DFT results

chalcopyrite GaCuSe2, (1 1 0) facet, 4.0 Å thick film by HSE -> electron affinity 3.44 eV; vs measured: GaCuSe2 (I-42d): electron affinity 4 eV
RuTiBa2O6 (P4/mmm) by AM05 (remark: doubtful: it includes the strain energy of another functional's geometry) -> formation energy per atom -2.42 eV/atom
Al3As2Sb (I-4m2), V_As (q = 0) defect, 30-atom supercell by GGA-PBEsol (remark: doubtful: the moment doesn't fit the electron count, so bands are partly filled on this k-mesh) -> total magnetic moment per cell 0.873 μ_B, maximum site-projected spin moment 0.027 μ_B
Al3CuNiCo (Amm2), (0 1 0) facet, 8.2 Å thick film by vdW-DF-cx -> DOS within ~0.2 eV of E_F 0.480 states/eV per atom
TiSi4C5 (R3m), C_i (q = 0) defect, 40-atom supercell by rev-vdW-DF2 -> computed largest energy gap near the Fermi level 0.635 eV, computed highest occupied to lowest unoccupied eigenvalue gap 0.635 eV
Sn2ZrBa3O9 (P-3m1), V_Ba (q = 0) defect (site 2 of 2), 45-atom supercell by r²SCAN (remark: doubtful) -> total magnetic moment per cell 1.996 μ_B
IrTiSi2 (Pmn2_1), (1 0 0) facet, 5.9 Å thick film by GGA-PBE -> average nearest-neighbour interatomic distance 2.473 Å, distance between the top and bottom atomic planes of the slab 4.210 Å, min. internuclear distance 2.360 Å
MoSeTe (R3m), 2D form, 1L by DFT-LDA -> effective mass of electrons 0.59 m0
Sn3GeSe8 (P2/m), sheet, 2 layers by revPBE+D3(BJ) -> electron affinity 5.22 eV
ZrN (P6_3/mmc), (10-10) facet, 11.0 Å thick film by GGA-PBEsol -> work function φ 4.01 eV; vs measured: ZrN (Fm-3m): work function 3.9 eV
ZrHfAl4C5 (R3m), V_Al (q = 0) defect (site 3 of 4), pure-element reservoirs, 33-atom supercell by GGA-PBE -> ΔE_f 6.07 eV
Sb2SeTe2 (Cm) by HSE06@PBE -> computed direct band gap 0.312 eV; vs measured: Sb2SeTe2 (R-3m): band gap 0.34 eV (296 K, optical transmission)